Sc2TeSe2 in Immm
functional: r2SCAN+rVV10
Vzz(Se): 1.68 ×10²¹ V/m²
(Vxx − Vyy)/Vzz at the Se site: 0.26

Ca2InSbN in P4/mmm
functional: r2SCAN
Bader volume averaged over Ca sites: 13.7 Å³
Bader volume averaged over In sites: 23.0 Å³
Bader volume averaged over Sb sites: 44.1 Å³
Bader volume averaged over N sites: 16.4 Å³

AlGaSr2Se5 in Cmc2_1, No. 36
functional: r2SCAN+rVV10
energy separation between the two highest valence bands: 0.00 eV

Fe2MnF8 in I-42m, No. 121
functional: r2SCAN+SOC
magnetocrystalline anisotropy constant: 0.16 MJ/m³
magnetic anisotropy energy (MAE): 0.042 meV per magnetic atom

ZnPt2Y6 in Immm, No. 71
functional: r2SCAN
optical absorption per unit volume of a small spherical particle in water between 400 and 700 nm: 22 μm²/μm³
optical absorption per unit volume of a small spherical particle in water between 700 and 1350 nm: 5.5 μm²/μm³

Zn5Pd6 in Immm, No. 71
functional: r2SCAN
reflectivity (450 nm): 54 %
reflectivity (550 nm): 55 %
reflectivity (633 nm): 59 %
reflectivity (650 nm): 60 %

Rh2MgNa2O6 in C2/m, No. 12
functional: r2SCAN
Mg NQCC (absolute value): 2.94 MHz
highest-frequency Mg NQR line: 0.834 MHz
Vzz(Rh): 5.18 ×10²¹ V/m²
(Vxx − Vyy)/Vzz at the Rh site: 0.62

KNa2LiFe2Ti2Si8O24 in Cc
functional: r2SCAN+U
Bader volume averaged over K sites: 19.5 Å³
Bader volume averaged over Na sites: 8.8 Å³
Bader volume averaged over Li sites: 2.8 Å³
Bader volume averaged over Fe sites: 9.5 Å³
Bader volume averaged over Ti sites: 7.0 Å³
Bader volume averaged over Si sites: 2.8 Å³

Ru5Mg2GeB2 in P4/mbm, No. 127
functional: r2SCAN
formation energy from the elements: -0.3 eV/atom

InTiCo2 in Fm-3m, No. 225
functional: r2SCAN
formation energy from the elements: -0.3 eV/atom

AuMo3N in Pm-3m, No. 221
functional: r2SCAN
formation energy from the elements: -0.1 eV/atom

Ta3TeBr4Cl3 in P3m1, No. 156
functional: r2SCAN+rVV10
nearest-neighbour Ta–Cl distance: 2.42 Å
nearest-neighbour Ta–Br distance: 2.66 Å
nearest-neighbour Ta–Te distance: 2.70 Å

MoY2O6 in P4_2/mnm, No. 136
functional: r2SCAN
cell volume per atom: 13 A^3/atom
observed: MoY2O6 (C2/c): volume 12.70 Å³/atom (diffraction)

Cu3Pt4Fe2 in C2/m, No. 12
functional: r2SCAN
total magnetic moment per atom: 0.9 μB/atom

Ni2InGa in P63/mmc
functional: r2SCAN
plasma frequency ωp: 5.79 eV
root-mean-square Fermi velocity: 6.52 ×10⁵ m/s
resistivity–mean free path product (ρλ): 9.79 ×10⁻¹⁶ Ω m²
minimum plasma energy ħω_p: 4.69 eV
largest intraband plasma frequency: 6.27 eV
figure of merit ρλ along the optimal transport axis: 8.55 ×10⁻¹⁶ Ω m²

Sn2CuPdLa in P4/nmm, No. 129
functional: r2SCAN
Fermi-level density of states g(EF) in the presence of SOC: 0.41 per eV per atom

wurtzite CdTe in P63mc
functional: r2SCAN+rVV10
average Bader charge of Cd: 0.61 e
average Bader charge of Te: -0.61 e

Sc6Sb3As2Te in C2/m, No. 12
functional: r2SCAN
average Bader charge of Sc: 1.61 e
average Bader charge of Sb: -1.58 e
average Bader charge of As: -1.79 e
average Bader charge of Te: -1.34 e

Sr(PF6)Cl in R3m
functional: HSE06
calculated smallest direct gap: 7.02 eV
calculated SOC-corrected band gap: 6.98 eV

NaGe2O6As in C2/c, No. 15
functional: HSE06
calculated smallest direct gap: 4.63 eV
calculated SOC-corrected band gap: 4.62 eV

Sc4Ag3Au2 in P-3m1
functional: r2SCAN
elastic stiffness constant C11: 156 GPa
elastic stiffness constant C12: 94.0 GPa
elastic stiffness constant C13: 57.4 GPa
elastic stiffness constant C33: 126 GPa
elastic stiffness constant C44: 8.6 GPa
elastic stiffness constant C14: -2.0 GPa

AlCr4Te8 in F-43m
functional: r2SCAN+rVV10
bulk modulus B0: 44 GPa

Sn7TiO16 in Immm, No. 71
functional: r2SCAN
electron effective mass m*: 0.28 m_e

Sc4HfSb5 in Immm, 121Sb Mössbauer spectrum
functional: r2SCAN+rVV10
mean IS (vs. InSb): 1.47 mm/s